Computed values

r2SCAN+U gives Sr2YCoO5 [Cc] a theoretical density of 5.66 g/cm3 and an energy relative to competing phases of 25 meV atom⁻¹. r²SCAN predicts that ZrWO4 [C2/m] has a magnetic moment of 0.00 μ_B/atom. Measurements on BeO (P63mc) find a formation enthalpy of -145 kcal/mol (298 K). r²SCAN gives BeO [Fdd2] a ΔEf of -2.73 eV atom⁻¹. diffusion Monte Carlo on cohesion (with LDA's fixed nodes, against r2SCAN) gives Ba6SrBr14 [R-3] a diffusion Monte Carlo correction to the cohesive energy of 0.08 eV atom⁻¹. GW (G0W0 from HSE06) gives RbAu [Fm-3m] (start: HSE06) a theoretical band-gap energy of 4.09 eV. r²SCAN predicts that Sc3Pt3Si2 [Cmcm] has a magnetic moment of 0.00 μ_B/atom. r²SCAN gives WCuSi [Pbcm] a theoretical density of 11.49 g/cm3, an energy relative to competing phases of 61 meV atom⁻¹, an E_coh of 5.61 eV atom⁻¹ and a DOS(EF) of 0.27 per eV per atom. In experiments on MnCoSn (Ni2In type, P63/mmc), the density is 9.17 g/cm³ (295 K, X-ray density, X-ray powder diffraction). r²SCAN predicts that MnCoSn [Cmcm] has a theoretical density of 8.31 g/cm3, an energy relative to competing phases of 118 meV atom⁻¹, an E_coh of 3.76 eV atom⁻¹ and a DOS(EF) of 0.37 per eV per atom. When Sc2S3 (Fddd) is measured, the optical gap is 2.53 eV (at an unstated temperature, by diffuse reflectance, on a powder). r²SCAN gives Sc2S3 [Fddd] a theoretical direct band gap of 1.41 eV. r2SCAN+U predicts that KCuCl3 [Pnma] has a theoretical direct band gap of 1.07 eV. G0W0 with spin-orbit coupling predicts that Hg5Ga2S8 [I-4m2] has a theoretical band-gap energy of 1.58 eV. r2SCAN+rVV10 predicts that NiCu4P2 [P63cm] has a ΔEf of -0.10 eV atom⁻¹. r²SCAN gives Be6P3N [P1] a theoretical density of 2.10 g/cm3, an energy relative to competing phases of 94 meV atom⁻¹ and an E_coh of 4.23 eV atom⁻¹. r²SCAN gives FeRu2P3 [Pnma] a shear modulus μ of 114 GPa and an elastic modulus of 286 GPa. r2SCAN+U predicts that BaSrCu2O4 [P42/nnm] has a V/N of 14.4 Å^3/atom. r2SCAN+rVV10 gives Cu2Se3 [P2/m] a magnetic moment of 0.00 μ_B/atom.